| crystal | space group | system | theory | remark | result | measured |
|---|---|---|---|---|---|---|
| MoVS2Se2 | P-6m2 | - | rev-vdW-DF2 | - | a-axis length 3.239 angstrom; lattice parameter c 12.34 angstrom; crystal density 5.467 g/cm^3; mean nearest-neighbor separation 2.450 angstrom | - |
| Cr1 F3 Rb1 | C2/m, no. 12 | - | DFT (r2SCAN) | - | maximum local spin moment 3.751 μ_B | - |
| BaAuLiGe2 | I-4m2 | - | DFT (PBEsol) | - | DOS near EF (about ±0.2 eV) 0.409 states/eV per atom | - |
| Ga1 In1 Nb2 Pd4 | Pmmm, no. 47 | - | DFT (LDA) | - | DOS near EF (about ±0.2 eV) 0.657 states/eV per atom | - |
| HfPtCuIn | P42/mmc | - | DFT (PBEsol) | - | mean atomic volume 16.9 Å³ per atom | - |
| In5AlN6 | P3m1 | - | DFT (r2SCAN) | - | crystal density 6.424 g/cm^3; mean nearest-neighbor separation 2.090 angstrom; a-axis length 3.461 angstrom; lattice parameter c 17.07 angstrom; mean distance d_avg of the 4 nearest atoms from the N site 2.126 angstrom | - |
| LaZn2GeC | Cmcm | +0.8% biaxial strain in the (001) plane | WC | - | DOS near EF (about ±0.2 eV) 0.417 states/eV per atom | - |
| rutile-type RuO2 | - | -0.5% biaxial strain in the (110) plane | DFT (r2SCAN) | - | mean atomic volume 10.3 Å³ per atom | unstrained RuO2 (P42/mnm): volume 10.46 Å³/atom (diffraction) |
| Cr1 Ni6 Rh1 | Fmmm, no. 69 | - | MACE-MPA-0 (machine-learned potential) | without LO-TO splitting | highest Γ-point phonon frequency 250 1/cm | - |
| Se1 Te1 V1 | P-3m1, no. 164 | - | r2SCAN+D3(BJ) | - | crystal density 6.214 g/cm^3; mean nearest-neighbor separation 2.601 angstrom; a-axis length 3.470 angstrom; lattice parameter c 26.40 angstrom; mean distance d_avg of the 6 nearest atoms from the V site 2.601 angstrom | - |
| S4 Sn3 Te2 | P3m1, no. 156 | - | HSE06+D3(BJ) | doubtful: it includes the strain energy of another functional's geometry | enthalpy of formation -0.36 eV atom⁻¹ | - |
| Pd5 Si1 V1 | P4/mmm, no. 123 | - | DFT (PBEsol) | - | lowest zone-center optical phonon frequency (negative if imaginary) 103.5 1/cm | - |